We ran optB86b-vdW on monoclinic Cs2Hg3I8 (space group Cm) and found that its formation energy is -0.7 eV per atom.

We ran BEEF-vdW on orthorhombic Ag8SnSe6 (space group Pmn2_1) and found that its formation energy is -0.2 eV per atom. When it is measured, the formation enthalpy is -320.4 kJ/mol, or -0.2214 eV/atom (298 K, EMF).

We ran LAK on BSb (space group F-43m) and found that its a-axis lattice constant is 5.326 Å.

We ran revPBE on A15 Ti3Ir and found that its formation energy is -0.6 eV per atom.

We ran r2SCANh on ErPdBi (space group F-43m) and found that its a-axis lattice constant is 6.618 Å. Measurements on it find a = 6.595 Å (300 K, powder X-ray diffraction).

When α-Ge is calculated with optB86b-vdW, the transverse optical phonon frequency at the Γ point is 280 cm⁻¹ and the LO phonon frequency at Γ is 280 cm⁻¹. Experiment gives it a zone-centre TO phonon of 301 cm⁻¹ (300 K) and a zone-centre LO phonon of 302 cm⁻¹.

When fluorite-type AuIn2 is calculated with HSE06 hybrid DFT, the bulk elastic modulus is 62 GPa.

When cubic Na (space group Im-3m) is calculated with revPBE, the sound velocity, longitudinal is 3.28 km s⁻¹, the transverse sound speed cT is 1.63 km s⁻¹ and the Debye temp. is 148 K. Experimentally, it has a longitudinal speed of sound of 3310 m/s (bcc), a transverse speed of sound of 1.7 km/s (293 K) and a Debye temperature of 160 K (average value).